First-principles data

- hexagonal ZnCsAs in #194: GGA-PBE net magnetization 0.00 μ_B/atom
- cubic SnIr in #221: GGA-PBE volume 17.8 Å³ per atom; vs experiment: SnIr (P63/mmc): volume = 19.05 Å³/atom (diffraction)
- trigonal Au3RbCs2 in #164: HSE calculated minimum direct band gap 2.54 eV
- rhombohedral U8P3S4 in #166: r²SCAN theoretical density 9.91 g cm⁻³, decomposition energy ΔEd (compound minus competing phases) 118 meV/atom, cohesive energy 5.76 eV/atom, density of states at the Fermi level 0.67 per eV per atom
- tetragonal Ag2RaGeS4 in #121: a fit to the RPA's screening (on r2SCAN's bands) inverse screening length 1.27 Å⁻¹
- Cs3FeO5 in I4/mcm: r2SCAN+U (remark: the magnetic order is undecided) Js 0.06 T
- MnBO3 in P21/c: r2SCAN+U net magnetization 0.80 μ_B/atom
- monoclinic K2CoSe2O6 in #12: r2SCAN+U volume 17.0 Å³ per atom